With HSE06 on r2SCAN+rVV10 geometries, we obtain for Si-doped t-ZrO<sub>2</sub> (P42/nmc, 6.25% Si on cation sites) (clamped to the polar phase's (001) plane at -2% biaxial strain, in its own lowest orientation, one quasi-random Zr30Si2O64 cell) (remark: not checked against measurements) a theoretical VBM–CBM gap (counting any defect levels) of 5.74 eV.
Calculations on wurtzite Al0.75Sc0.25N with O on 12.5% of the anion sites and compensating vacancies on 4.17% of the cation sites (stress-free, one quasi-random Al34Sc12N42O6 cell) with r²SCAN (remark: the same calculation in HSE06 missed its lab check) yield a theoretical VBM–CBM gap (counting any defect levels) of 3.26 eV.
Calculations on wurtzite-structure Al<sub>0.75</sub>Sc<sub>0.25</sub>N with 8.33% of its cation sites occupied by Y ((0001) film at +1% biaxial strain, one quasi-random Al32Sc12Y4N48 cell) with r²SCAN (remark: the same calculation in HSE06 missed its lab check) yield a theoretical VBM–CBM gap (counting any defect levels) of 3.56 eV.
With HSE06 on r2SCAN+rVV10 geometries, we obtain for polar o-Hf<sub>0.5</sub>Zr<sub>0.5</sub>O<sub>2</sub> with 6.25% of the cations replaced by Er and 1.56% of the O sites left vacant as compensation (stress-free, one quasi-random Hf15Zr15Er2O63 cell, uniform polarization reversal through the tetragonal structure) (remark: 4f levels left out) a theoretical VBM–CBM gap (at the transition state) of 5.32 eV.
With HSE, we obtain for tetragonal ZrO<sub>2</sub> (P42/nmc) with cation sites 6.25% occupied by Ge and O sites 1.56% vacant, uncompensated (stress-free, one quasi-random Zr30Ge2O63 cell) (remark: not checked against measurements) a theoretical VBM–CBM gap (counting any defect levels) of 3.94 eV.
Calculations on rock-salt-structured MgO with Mg-site Be substitution (4 in 16 f.u.) (one quasi-random cell, (111) film at -1% biaxial strain, space group P1) with HSE06 on r2SCAN+rVV10 geometries (remark: not checked against measurements; for one orientation of the dopants) yield a theoretical VBM–CBM gap of 6.58 eV.
Calculations on polar o-HfO<sub>2</sub> co-doped on the cation sublattice with Lu (12.5%) and Nb (12.5%) (stress-free, one quasi-random Hf24Lu4Nb4O64 cell, uniform polarization reversal through the tetragonal structure) with HSE06 on r2SCAN+rVV10 geometries yield a theoretical VBM–CBM gap (at the transition state) of 4.72 eV.
With HSE06 on r2SCAN+rVV10 geometries, we obtain for vacancy-compensated Mg-doped zinc-blende Al<sub>0.67</sub>Sc<sub>0.33</sub>N (12.5% of cation sites substituted, 4.17% of N sites vacant) (stress-free, one quasi-random Al26Sc16Mg6N46 cell) (remark: this method missed its lab check) a theoretical VBM–CBM gap (counting any defect levels) of 2.54 eV.
Calculations on zinc- and zirconium-codoped wurtzite AlN, with 8.33% and 8.33% of cation sites occupied, respectively ((0001) film at +2% biaxial strain, one quasi-random Al40Zn4Zr4N48 cell) with r²SCAN (remark: the same calculation in HSE06 missed its lab check) yield a theoretical VBM–CBM gap (counting any defect levels) of 2.66 eV.
With r²SCAN, we obtain for monoclinic (P21/c) Hf0.5Zr0.5O2 with Ge on 6.25% of the cation sites and uncompensated vacancies on 3.12% of the O sites (stress-free, one quasi-random Hf15Zr15Ge2O62 cell) (remark: not checked against measurements) a theoretical VBM–CBM gap (counting any defect levels) of 2.62 eV.
With DD-PBE0 on r2SCAN+rVV10 geometries, we obtain for perovskite LaScO3 ((001) film at +2% biaxial strain, space group P21/m) (remark: not checked against measurements) a theoretical VBM–CBM gap of 6.01 eV.
With r²SCAN, we obtain for polar o-ZrO<sub>2</sub> with 3.12% of the cations replaced by Mg and 1.56% of the O sites left vacant as compensation (stress-free, one quasi-random Zr31MgO63 cell) (remark: not checked against measurements) a theoretical VBM–CBM gap (counting any defect levels) of 4.07 eV.
With HSE06 on r2SCAN+rVV10 geometries, we obtain for polar orthorhombic (Pca21) ZrO2 with Ga on 6.25% of the cation sites and compensating vacancies on 1.56% of the O sites (stress-free, one quasi-random Zr30Ga2O63 cell, uniform polarization reversal with the polar and spacer layers swapping roles) a theoretical VBM–CBM gap (at the transition state) of 5.16 eV.
With HSE06 on r2SCAN+rVV10 geometries, we obtain for vacancy-compensated Y-doped ZrO<sub>2</sub> (monoclinic, P21/c) with 6.25% Y on cation sites and 1.56% vacancies on O sites (clamped to the polar phase's (001) plane at +1% biaxial strain, in its own lowest orientation, one quasi-random Zr30Y2O63 cell) (remark: not checked against measurements) a theoretical VBM–CBM gap (counting any defect levels) of 5.17 eV.
Calculations on 4L-MoS<sub>2</sub> in the AbA-BcB-CbC-BcB configuration (sites lettered from the bottom, anions in capitals) with HSE06 on r2SCAN+rVV10 geometries (remark: not checked against measurements) yield a theoretical VBM–CBM gap of 1.53 eV.
With HSE06 on r2SCAN+rVV10 geometries, we obtain for non-polar orthorhombic (Pbcn) HfO2 with Ta on 12.5% of the cation sites and N on 6.25% of the anion sites (stress-free, one quasi-random Hf28Ta4O60N4 cell) (remark: not checked against measurements) a theoretical VBM–CBM gap (counting any defect levels) of 4.97 eV.
With HSE06 on r2SCAN+rVV10 geometries, we obtain for polar orthorhombic (Pca21) ZrO2 with Ce on 6.25% of the cation sites ((001) film at +1% biaxial strain, one quasi-random Zr30Ce2O64 cell) (remark: not checked against measurements) a theoretical VBM–CBM gap (counting any defect levels) of 3.91 eV.
With LDA, we obtain for Si-doped, O-deficient polar orthorhombic Pca2_1 ZrO<sub>2</sub> with Si on 6.25% of cation sites and uncompensated vacancies on 1.56% of O sites (stress-free, one quasi-random Zr30Si2O63 cell) (remark: not checked against measurements) a theoretical VBM–CBM gap (counting any defect levels) of 0.95 eV.
With GGA-PBEsol, we obtain for Hf<sub>0.5</sub>Zr<sub>0.5</sub>O<sub>2</sub> in the tetragonal P42/nmc structure with Ga replacing 12.5% of the cations, charge-balanced by vacancies on 3.12% of the O sites (clamped to the polar phase's (111) plane at -2% biaxial strain, in its own lowest orientation, one quasi-random Hf14Zr14Ga4O62 cell) (remark: not checked against measurements; the tetragonal cell is distorted, and is tetragonal only on average) a theoretical VBM–CBM gap (counting any defect levels) of 3.77 eV.
With rev-vdW-DF2 with spin-orbit coupling, we obtain for few-layer WSe<sub>2</sub> (4 layers) with AbA CaC AcA CaC stacking order (sites lettered from the bottom, anions in capitals) (remark: not checked against measurements) a theoretical VBM–CBM gap of 0.96 eV.
Calculations on polar orthorhombic (Pca21) HfO2 with uncompensated vacancies on 3.12% of the O sites (stress-free, Hf32O62 cell, uniform polarization reversal with the polar and spacer layers swapping roles) with HSE06 on r2SCAN+rVV10 geometries (remark: another path to the same state is lower) yield a theoretical VBM–CBM gap (at the transition state) of 2.29 eV.
With r2SCAN+rVV10, we obtain for a (110) superlattice of perovskite SrTiO3 and BaZrO3 (3 and 1 cation planes in turn, stress-free, space group Pmc21) (remark: not checked against measurements) a theoretical VBM–CBM gap of 2.59 eV.
With HSE06 on r2SCAN+rVV10 geometries, we obtain for cubic zinc-blende GaN with 16.7% of the cations substituted by Be and 16.7% by Sn (stress-free, one quasi-random Ga32Be8Sn8N48 cell) (remark: this method missed its lab check) a theoretical VBM–CBM gap (counting any defect levels) of 2.52 eV.
Calculations on layered hexagonal (held flat) AlN with La on 16.7% of the cation sites (stress-free, one quasi-random Al40La8N48 cell) with HSE06 on r2SCAN+rVV10 geometries (remark: this method missed its lab check) yield a theoretical VBM–CBM gap (counting any defect levels) of 2.86 eV.
Calculations on a (111) superlattice of perovskite SrTiO3 and LaAlO3 (2 and 2 cation planes in turn, stress-free, space group R3) with DD-PBE0 on r2SCAN+rVV10 geometries (remark: not checked against measurements; functionals give different space groups) yield a theoretical VBM–CBM gap of 4.45 eV.
Calculations on anatase TiO<sub>2</sub>:Sb,N (1 Sb replacing Ti, 1 N replacing O, 8-formula-unit cell) (lowest arrangement found, stress-free, space group Cm) with HSE06 on r2SCAN+rVV10 geometries (remark: not checked against measurements) yield a theoretical VBM–CBM gap of 2.84 eV.
With HSE06 on r2SCAN+rVV10 geometries, we obtain for monoclinic (P21/c) ZrO2 with Sr on 3.12% of the cation sites and compensating vacancies on 1.56% of the O sites (stress-free, one quasi-random Zr31SrO63 cell) (remark: not checked against measurements) a theoretical VBM–CBM gap (counting any defect levels) of 5.19 eV.
Calculations on polar o-ZrO<sub>2</sub> with 18.8% of the cations replaced by Yb and 4.69% of the O sites left vacant as compensation (stress-free, one quasi-random Zr26Yb6O61 cell) with HSE06 on r2SCAN+rVV10 geometries (remark: not checked against measurements; the polar phase is strongly distorted; 4f levels left out) yield a theoretical VBM–CBM gap (counting any defect levels) of 5.12 eV.
With GGA-PBEsol, we obtain for polar o-Hf<sub>0.5</sub>Zr<sub>0.5</sub>O<sub>2</sub> with 6.25% of the cations replaced by Sn ((111) film at 0% biaxial strain, one quasi-random Hf15Zr15Sn2O64 cell) (remark: not checked against measurements) a theoretical VBM–CBM gap (counting any defect levels) of 3.64 eV.
With DD-PBE0 on r2SCAN+rVV10 geometries, we obtain for AgNbO<sub>3</sub> (No. 14) a theoretical VBM–CBM gap of 2.86 eV. Measurements on AgNbO3 (Pbcm) find an optical gap of 2.8 eV (roughly, at an unstated temperature, by optical absorption, on a polycrystal).
Calculations on wurtzite-structure ZnO with 50% of its cation sites occupied by Mg ((0001) film at -2% biaxial strain, one quasi-random Zn24Mg24O48 cell, lowest unconstrained path found for polarization reversal in 48 formula units) with HSE06 on r2SCAN+rVV10 geometries yield a theoretical VBM–CBM gap (at the transition state) of 3.71 eV.
With HSE06 on r2SCAN+rVV10 geometries, we obtain for antipolar orthorhombic (Pbca) ZrO<sub>2</sub> doped with 18.8 cat.% Fe, charge-compensated by oxygen vacancies on 4.69% of the O sites (stress-free, one quasi-random Zr26Fe6O61 cell) (remark: not checked against measurements) a theoretical VBM–CBM gap (counting any defect levels) of 3.39 eV.